Computed values

DFT (LDA) gives NaLiNb2O6 [R3] a theoretical widest gap near the Fermi level of 3.135 eV and a theoretical gap between filled and empty levels of 3.135 eV. DFT-HSE06 predicts that ordered Ga0.75Al0.25As0.5P0.5 [P1] has a theoretical widest gap near the Fermi level of 2.089 eV and a theoretical gap between filled and empty levels of 2.089 eV. DFT-HSE06 predicts that GaAl6P5As2 [R3m] has a theoretical widest gap near the Fermi level of 1.977 eV and a theoretical gap between filled and empty levels of 1.977 eV. TPSS predicts that ZrSn2S5Se [P3m1] has a theoretical widest gap near the Fermi level of 0.631 eV and a theoretical gap between filled and empty levels of 0.631 eV. DFT-r2SCAN gives ordered Ge0.375Si0.625 [P3m1] (at a (0001) biaxial strain of -3%) a theoretical widest gap near the Fermi level of 0.374 eV and a theoretical gap between filled and empty levels of 0.374 eV. DFT-HSE06 gives ordered Ga0.4Al0.6As [Cm] a theoretical widest gap near the Fermi level of 1.902 eV and a theoretical gap between filled and empty levels of 1.902 eV. PBE+D3(BJ) predicts that a neutral nitrogen vacancy defect (next to 3 Ga and 1 In) in InGaAlN3 [P3m1] (24 atoms per supercell) has a theoretical widest gap near the Fermi level of 0.883 eV and a theoretical gap between filled and empty levels of 0.000 eV. HSE06@PBE predicts that a neutral S vacancy (site 3 of 5) in Mg3Zn3S5Se [P3m1] (36-atom cell) has a theoretical widest gap near the Fermi level of 2.277 eV and a theoretical gap between filled and empty levels of 2.277 eV. HSEsol predicts that a vanadium substitutional on tin (site 1 of 2) in SnGeSiN4 [Pm] (1-in-4 replacement) (remark: doubtful) has a theoretical widest gap near the Fermi level of 2.087 eV. DFT-PBEsol predicts that an oxygen substitutional on nitrogen (site 3 of 8) in ordered Ge1.5Si1.5N4 [Pm] (1-in-16 replacement) has a theoretical widest gap near the Fermi level of 2.789 eV and a theoretical gap between filled and empty levels of 0.000 eV. DFT-PBEsol predicts that a neutral hafnium vacancy defect in Y2Hf2O7 (yttrium hafnate) [C2/m] (33 atoms per supercell) has a theoretical widest gap near the Fermi level of 3.284 eV and a theoretical gap between filled and empty levels of 0.000 eV. In experiments on Mg0.25Zn0.75O (alloy, wurtzite, P63mc), the band gap is 3.8 eV (film, 300 K, optical absorption). DFT-HSE06 gives ordered Mg0.25Zn0.75O [P3m1] a theoretical widest gap near the Fermi level of 2.821 eV and a theoretical gap between filled and empty levels of 2.821 eV. HSE06@PBE gives Cs6ZnSnS6 [Cm] a theoretical widest gap near the Fermi level of 3.068 eV and a theoretical gap between filled and empty levels of 3.068 eV. HSEsol gives a neutral oxygen vacancy defect (next to 1 Ge, 1 Si and 1 Ti) in ordered TiSi0.5Ge0.5O4 [Immm] (36 atoms per supercell) a theoretical widest gap near the Fermi level of 1.860 eV and a theoretical gap between filled and empty levels of 1.860 eV. Measurements on undoped CaCl2 (Pnnm) find a band gap of 10.5 eV (single crystal, XPS and quantum yield). HSE06@PBE gives a selenium substitutional on chlorine in orthorhombic calcium chloride [Pnnm] (1-in-16 replacement) a theoretical widest gap near the Fermi level of 3.614 eV, a theoretical gap between filled and empty levels of 2.047 eV, a net spin moment of the cell of 1 μB and a largest spin moment on one atom of 0.366 μB. PBE+U gives ZnPtF6 [R-3] a theoretical widest gap near the Fermi level of 2.115 eV and a theoretical gap between filled and empty levels of 2.115 eV.